Calculations on titanium molybdenum carbide (TiMoC) [#109] with revPBE (remark: doubtful: it includes the strain energy of another functional's geometry) yield a formation energy of -0.42 eV per atom.
With r2SCAN meta-GGA, we obtain for ordered Ge0.25Si0.75 [#42] (uniaxial strain ε = +1% along [100]) a lattice constant a of 3.917 Å, a lattice constant b of 9.423 Å, a lattice constant c of 9.527 Å, a density of 2.963 g/cm³, a mean distance to the nearest neighbour of 2.369 Å and a shortest distance from Ge to its first shell of neighbours of 2.390 Å.
With DFT (PBEsol), we obtain for NbIr2Al intermetallic [#123] a volume of 14.5 Å³ per atom.
With DFT (PBEsol), we obtain for hcp Y [P63/mmc] (+1.5% biaxial strain in the (0001) plane, other dimensions held) a resistivity times mean free path, ρλ (in the basal plane) of 15.07 10⁻¹⁶ Ω m², a resistivity times mean free path, ρλ (along c) of 6.309 10⁻¹⁶ Ω m², an energy relative to the unstrained cell of 4.231 meV/atom and a mean in-plane stress, positive in tension of 1.448 GPa.
With PET-OMat-S (machine-learned potential), we obtain for TiNbCu2 intermetallic [#47] a volume of 14.7 Å³ per atom.
Calculations on HfTa3Al2C2 [P3m1] with DFT (PBEsol) yield a density of states within about 0.2 eV of the Fermi level of 0.321 states/eV per atom, a shear modulus (Hill average) of 128.5 GPa, a Young's modulus (Hill average) of 314.8 GPa, an elastic constant C11 of 352.2 GPa, an elastic constant C12 of 108.2 GPa and an elastic constant C13 of 118.1 GPa.
Calculations on niobium aluminum carbide (NbAlC) [#129] with DFT (PBEsol) yield a volume of 13.0 Å³ per atom.
With DFT (PBEsol), we obtain for Rh4AlZn3 [Im-3m] a density of states within about 0.4 eV of the Fermi level of 0.571 states/eV per atom, a shear modulus (Hill average) of 94.95 GPa, a Young's modulus (Hill average) of 246.7 GPa, a highest zone-centre vibration of the computed cell of 303.7 cm⁻¹, an energy of mixing from RhZn and RhAl in the Pm-3m structure of -27.00 meV/atom and a Poisson's ratio (Hill average) of 0.299.
Calculations on hexagonal LiI with PET-OMAD-S (machine-learned potential) yield an elastic constant C44 of 3.45 GPa, a Poisson's ratio (Hill average) of 0.386, a longitudinal speed of sound in a polycrystal of 2.343 km/s, a transverse speed of sound in a polycrystal of 1.011 km/s and an elastic Debye temperature of 107.4 K. Measurements on LiI (Fm-3m) find a longitudinal speed of sound of 2.85 km/s (298 K), a transverse speed of sound of 1.608 km/s (isotropic speed) and a Debye temperature of 200.5 K (calorimetric, low-temperature heat capacity). Measurements on LiI (NaCl structure, Fm-3m) find a Poisson's ratio of 0.262 (polycrystal, 298 K, Voigt-Reuss-Hill average of single-crystal constants, from single-crystal elastic constants).
Calculations on TlSe-type TlInTe2 [#140] (in the TlInSe2 lattice) with r2SCAN meta-GGA yield a mean distance to the nearest neighbour of 2.950 Å and a mean distance from the Te site to its 2 nearest neighbours of 2.787 Å.
With DFT (PBEsol), we obtain for ZrGeC2 [#160] a bulk modulus of 151 GPa.
Calculations on 6H-SiC [P63mc] (+1.6% biaxial strain in the (11-20) plane) with PET-OMAD-S+D3(BJ) (machine-learned potential) yield a mean lattice thermal conductivity at 300 K of 358.0 W/(m K), a lattice thermal conductivity across the c axis at 300 K of 405.5 W/(m K), a lattice thermal conductivity along the c axis at 300 K of 263.0 W/(m K) and a mean lattice thermal conductivity at 300 K with a single isotope of each element of 401.3 W/(m K). Measurements on unstrained SiC (6H, P63mc) find a thermal conductivity of 4.9 W/(cm K) (300 K), a thermal conductivity of 4.9 W/(cm K) (in the basal plane, 298 K) and a thermal conductivity of 273 W/(m K) (single crystal, along c, 300 K, semi-insulating).
With PET-OMAD-S (machine-learned potential), we obtain for NiAs-type ScTe a shear modulus (Hill average) of 26.04 GPa, a Young's modulus (Hill average) of 68.72 GPa, an elastic constant C11 of 87.23 GPa, an elastic constant C12 of 36.02 GPa, an elastic constant C13 of 67.31 GPa and an elastic constant C33 of 89.40 GPa.
With DFT (PBE), we obtain for hexagonal Na3Sb [#194] a volume of 30.0 Å³ per atom. Experiment gives Na3Sb (P63/mmc) a volume of 29.48 Å³/atom (diffraction).
With DFT (PBEsol), we obtain for ordered Ge0.75Si0.25 [#156] a theoretical band gap of 0.00 eV.
With PBEsol+SOC, we obtain for NiAs-type SnCu [#194] (at a pressure of 2 GPa) a density of states within about 0.2 eV of the Fermi level of 0.304 states/eV per atom and a mean Fermi velocity of 11.20 10⁵ m/s.
With DFT (PBEsol), we obtain for ZrN [P63/mmc] (remark: doubtful) a mean Fermi velocity of 4.754 10⁵ m/s.
With DFT (PBEsol), we obtain for hcp Cd [P63/mmc] (at 4 GPa) a lattice constant a of 2.962 Å, a lattice constant c of 5.173 Å, a density of 9.497 g/cm³, a mean distance to the nearest neighbour of 2.962 Å, a shortest distance from Cd to its first shell of neighbours of 2.962 Å and a longest distance from Cd to its first shell of neighbours of 3.101 Å. Experiment gives Cd (hcp, P63/mmc) at ambient pressure a density of 8.69 g/cm³ (293 K). Experiment gives Cd (hexagonal close packing, P63/mmc) at ambient pressure a = 2.96 Å.
Calculations on barium cadmium fluoride (Ba3CdF8) [#221] with DFT-LDA yield a static dielectric constant of 8.6.
Calculations on CaZn5 intermetallic [#191] with DFT (PBEsol) (remark: without LO-TO splitting) yield a highest zone-center phonon frequency of 240 cm⁻¹.
Calculations on zinc oxide (ZnO) (biaxial ε_∥ = +3.6%, (0001) plane) with DFT (PBEsol) yield a lattice constant a of 3.354 Å, a lattice constant c of 5.019 Å, a density of 5.526 g/cm³, a mean distance to the nearest neighbour of 2.002 Å, a shortest distance from O to its first shell of neighbours of 2.002 Å and a longest distance from O to its first shell of neighbours of 2.003 Å. In experiments on unstrained ZnO (P63mc), a = 3.252, c = 5.203 Å. In experiments on unstrained ZnO (hexagonal, P63mc), the density is 5606 kg/m³ (293 K).
With r2SCAN meta-GGA, we obtain for LiNCO [R3m] a density of 1.918 g/cm³, a mean distance to the nearest neighbour of 1.435 Å, a lattice constant a of 3.212 Å, a lattice constant c of 14.23 Å and a mean distance from the Li site to its 6 nearest neighbours of 2.193 Å.
With DFT (PBEsol), we obtain for potassium niobium oxide (KNbO2) [#194] a volume of 12.4 Å³ per atom.
With DFT (PBEsol), we obtain for hcp Mg [#194] (remark: doubtful) a lowest optical phonon at the zone centre (negative if imaginary) of 128.2 cm⁻¹.
Calculations on WMo2Ru intermetallic [#225] with PET-OMAD-S (machine-learned potential) yield a formation energy of 0.17 eV per atom.
Calculations on α-CaF2 (at a pressure of 4 GPa) with PET-OMAD-S (machine-learned potential) yield a shear modulus (Hill average) of 49.68 GPa, a Young's modulus (Hill average) of 129.2 GPa, an elastic constant C11 of 196.1 GPa, an elastic constant C12 of 64.00 GPa, an elastic constant C44 of 41.02 GPa and a Poisson's ratio (Hill average) of 0.301. Experimentally, CaF2 (Fm-3m) at ambient pressure has a Young's modulus of 103 GPa. Experimentally, CaF2 (cubic, Fm-3m) at ambient pressure has a C12 of 46 GPa (single crystal, 298 K) and a Poisson's ratio of 0.29 (polycrystal, 293 K). Experimentally, CaF2 (fluorite, Fm-3m) at ambient pressure has a shear modulus of 42.5 GPa, a C11 of 165 GPa (single crystal, 298 K) and a C44 of 34.7 GPa (single crystal, 293 K, ultrasonic).
With r2SCAN meta-GGA, we obtain for palladium silicide (Pd2Si) [#225] a formation energy of -0.63 eV per atom. When Pd2Si (P-62m) is measured, the formation enthalpy is -240 kJ/mol (298 K).
Calculations on MoTiN2 [P-6m2] (on the lattice of HfTiN2) with DFT (PBEsol) (remark: doubtful) yield a resistivity at 300 K of 74.3 μΩ cm.
Calculations on hafnium titanium silicide (HfTiSi) [#216] with PET-OMat-S (machine-learned potential) (remark: doubtful: the cell is unstable against strain in DFT) yield an elastic constant C11 of 55.22 GPa, an elastic constant C12 of 93.09 GPa and an elastic constant C44 of -30.70 GPa.
Calculations on Nb2Fe2SbAs [#115] with PET-OMAD-S (machine-learned potential) yield a transverse speed of sound in a polycrystal of 3.052 km/s and an elastic Debye temperature of 402.2 K.
With WC, we obtain for AgAl intermetallic [#141] a density of states within about 0.2 eV of the Fermi level of 0.353 states/eV per atom and a mean Fermi velocity of 10.07 10⁵ m/s.
With DFT (PBEsol), we obtain for niobium carbide (NbC) [#194] (in the NbN lattice) a mean distance to the nearest neighbour of 2.194 Å and a mean distance from the C site to its 6 nearest neighbours of 2.194 Å.